Calculated properties

WNa8O6 [R-3] | r2SCAN | volume 16 Å³/atom
MgSiP2 [Pna21] | r2SCAN | volume 21 Å³/atom; vs expt.: MgSiP2 (I-42d): volume = 20.65 Å³/atom (diffraction)
Y6In3O2 [I4/mmm] | r2SCAN | volume 25 Å³/atom
Al3Ga8Ca12Si12AsN36 [P1] | r2SCAN | volume 12 Å³/atom
Bi2Nb2Ta7 [I4/mmm] | r2SCAN | volume 21 Å³/atom
Mg2Cu2PH4Cl7 [Pc] | r2SCAN | volume 20 Å³/atom
Sc21CsB24Sb6N6 [P-62m] | r2SCAN | volume 14 Å³/atom
Zn3Pt [Pmmn] | r2SCAN | volume 14 Å³/atom
Fe2Sr2GeO7 [P21] | r²SCAN+U | volume 15 Å³/atom
MgBiSbO6 [P321] | r²SCAN+rVV10 | volume 12 Å³/atom
ordered CuGa0.5Al0.5SeS [C2] | r2SCAN | volume 20 Å³/atom
AlNi4Si3 [R3] | r2SCAN | volume 11 Å³/atom
TiKOF3 [R3] | HSE06 | volume 21 Å³/atom
Ru4Sc4Ba [Pmmn] | r2SCAN | volume 20 Å³/atom
Cd16PdTe16 [I-43m] | r2SCAN | volume 34 Å³/atom
ordered Cs0.5Rb0.5In0.5Ga0.5O2 [I-4] | HSE06 | volume 19 Å³/atom
Ta6Au5C4 [P3m1] | r2SCAN | volume 14 Å³/atom
WCuGdKO6 [P21/m] | HSE06 | volume 13 Å³/atom
SnMg2S4 [Fd-3m] | r²SCAN+rVV10 | volume 21 Å³/atom
NaSi2P3 [C2/c] | r2SCAN | volume 21 Å³/atom
MgZnO2 [Pmc21] | r²SCAN+rVV10 | volume 12 Å³/atom
Hg2CaO2 [Cmc21] | r2SCAN | volume 19 Å³/atom
Bi2Hf4N3 [P-3m1] | r2SCAN | volume 17 Å³/atom
WSc4Lu2N8 [P-4m2] | r2SCAN | volume 13 Å³/atom
AlLi5H2F6 [P4332] | r2SCAN | volume 9 Å³/atom
Gd2O3 [P21/m] | BEEF-vdW | volume 15 Å³/atom; vs expt.: Gd2O3 (Ia-3): volume = 15.80 Å³/atom (293 K, diffraction)
NbAsO4 [Pnma] | r²SCAN+D4 | volume 14 Å³/atom
AlW2V2C3 [P63/mmc] | r2SCAN | volume 11 Å³/atom
Sr2SF2 [P-3m1] | r²SCAN+rVV10 | volume 20 Å³/atom
GaZn3Au2RhNi2 [I4mm] | r2SCAN | volume 14 Å³/atom
Ta16Ni47 [I4/mmm], no spin | r2SCAN | volume 12 Å³/atom
MgCuGaSn3As6 [P3m1] | r²SCAN+rVV10 | volume 22 Å³/atom